Calculated properties

BaZr2RuS (P4/nmm); a learned potential, on a structure that the potential relaxed and DFT didn't; V_MLIP (MLIP-relaxed geometry, not DFT-relaxed): 25.49 Å3/atom; formation energy from a machine-learning potential on its own relaxed structure without DFT relaxation: -0.906 eV/atom; ML-potential decomposition energy (negative if stable, structure relaxed by the potential and not by DFT): 360 meV per atom
Mg2Co3Ge (P63/mmc); r²SCAN; E_f: -0.14 eV/atom
Li2AgMg2In3S8 (P-4); r²SCAN; E_f: -1.12 eV/atom
YTeF (P-6m2); G0W0 from r2SCAN (with r2SCAN's spin-orbit coupling added); calculated G0W0+SOC direct band gap: 1.66 eV; calculated G₀W₀+SOC gap difference Eg(direct) − Eg(fundamental): 0.00 eV
Tl4TiO4 (I-4), start: r²SCAN; G0W0 from r2SCAN; min. Eg^dir (G0W0, r2SCAN start): 3.01 eV; smallest vertical gap minus band gap by single-shot GW on r2SCAN orbitals: 0.20 eV
ordered Zr0.5Ti0.5C (R-3m); r²SCAN; mass density: 5.83 g/cm^3; energy relative to competing phases: 64 meV per atom; E_coh per atom: 7.33 eV/atom; N(EF): 0.13 per eV per atom
Sc5Ti2Al13(001) surface (P4/mmm); r²SCAN; E_surf: 1.26 J m-2
Hf2Os4AlSb (P4/mmm); r²SCAN; magnetization M: 0.00 Bohr magnetons per atom
Re3Si (P42/n); r²SCAN; B0: 326 GPa
monoclinic WO3 (P21/c); r2SCAN+U; B0: 41 GPa; vs expt.: bulk modulus = 27 GPa
La2AlP3 (Pnma); HSE06; calculated minimum direct energy gap: 0.21 eV; calculated band gap including spin-orbit coupling: 0.21 eV
Rb4NaY2TaO8 (Cmce); r2SCAN+rVV10; B0: 86 GPa
Sr11Ta3O18 (C2/c); r2SCANh; atomic volume: 15.4 Å3/atom
AlTaO4(110) surface (P-421m); r²SCAN; non-dissociative H2 adsorption energy with the r2SCAN functional: -0.28 eV
La3AcSi4O13(100) surface (P-1); r²SCAN; ionization potential: 5.85 eV
Rb2CdZn5O7 (Pmn21); r2SCAN+rVV10; atomic volume: 13.8 Å3/atom
CaLaSbO (P4/nmm); r2SCAN+rVV10; B0: 66 GPa
Zn11SnTe8Se4 (P1); HSE06; calculated minimum direct energy gap: 1.79 eV
CdAl (P-3m1); r2SCAN+rVV10; relative area of the {0001} form in the equilibrium morphology: 39 %
VSbO4 (I41/amd); HSE06; calculated energy gap: 2.41 eV
Fe4CoAs4 (I4/m); r²SCAN; magnetization M: 1.30 Bohr magnetons per atom
Sr5Nb2O10 (P21); r2SCAN+rVV10; B0: 84 GPa
KDyS2 (R-3m), P incorporated on the S sublattice (PS); the study of a defect (r2SCAN, against HSE06's band edges); defect formation energy for a midgap Fermi level, minimized over the allowed atomic chemical potentials: 1.29 eV
LaSb2 (P4/nmm), ISPIN = 1; r²SCAN; E_f: -0.89 eV/atom; vs expt.: LaSb2 (Cmce): formation enthalpy = -276 kJ/mol (300 K, direct-reaction isoperibol calorimetry)